Calculations on CrLiTl2H6 (P-3m1) with HSE06 yield a maximum local spin moment of 2.931 μ_B.
Calculations on BiInHf6 (Pm-3) with v2-sregTM yield a density of states within about 0.2 eV of the Fermi energy of 1.164 states/eV per atom.
With r²SCAN, we obtain for Mn2C (Pnnm) (moments aligned in the same direction) (remark: doubtful) an average volume per atom of 11 Å3/atom.
With MACE-MPA-0 (machine-learned potential), we obtain for BiIn2Cu (R3m) (under 6 GPa pressure) an average volume per atom of 23 Å3/atom.
With HSE06, we obtain for ordered RuMoSi1.5Ge0.5 (P4mm) a density of states within about 0.2 eV of the Fermi energy of 0.553 states/eV per atom.
With rev-vdW-DF2, we obtain for As2S2Se (R-3m) (+0.75% biaxial strain in the (0001) plane) a total energy per atom referenced to zero strain of 0.916 meV per atom and an average of the two in-plane principal stresses (tension taken as positive) of 0.940 GPa.
Calculations on FeMn5 (P4/mmm) with SevenNet-l3i5 (machine-learned potential) yield an average volume per atom of 11 Å3/atom.
Calculations on CdMg5SSe5 (P3m1) with PET-MAD-S 1.6 (machine-learned potential) yield a formation energy from the elements of -1.4 eV atom⁻¹.
With r²SCAN+rVV10, we obtain for Hf3Zr6Ti3Fe2Se4 (P31m) a density of states within about 0.4 eV of the Fermi energy of 0.713 states/eV per atom.
With SCAN+rVV10, we obtain for rutile PbO2 (+1% equibiaxial strain in (110)) an average volume per atom of 14 Å3/atom. As measured, unstrained PbO2 (P42/mnm) has a volume of 13.88 Å³/atom (diffraction).
With PBEsol, we obtain for ordered VMn2Ge0.5Si0.5 (P4/mmm) (ordered P4/mmm structure with 67% unlike-atom pairs) a net magnetization of 0.2 μB per atom.
With SevenNet-l3i5 (machine-learned potential), we obtain for NiAgGa4 (P4/mmm) (remark: doubtful: it relaxed to a cell whose proportions differ from the given one's by over 8%; without LO-TO splitting) a highest-frequency Γ mode without LO–TO splitting of 236 1/cm.
With HSE06, we obtain for RuTa (P4/mmm) (+0.5% equibiaxial strain in (100)) a density of states within about 0.2 eV of the Fermi energy of 0.633 states/eV per atom and a mean Fermi speed of 7.256 10⁵ m/s.
Calculations on RuCoAg2Al6 (P3m1) (on the lattice of RuCoCu2Al6) with r²SCAN yield a density of states within about 0.2 eV of the Fermi energy of 0.304 states/eV per atom, a G_H of 87.31 GPa, a VRH Young's modulus of 226.4 GPa, an elastic stiffness coefficient c11 of 294.6 GPa, an elastic stiffness coefficient c12 of 132.7 GPa and an elastic stiffness coefficient c13 of 112.7 GPa.
Calculations on HgCa2O2I2 (C2/m) (at the lattice parameters of Ca2HgO2Br2) with HSE06 yield a calculated E_g^dir of 3.866 eV.
Calculations on MoScBa2O6 (Fm-3m) with MS-PBEl yield an average volume per atom of 14 Å3/atom.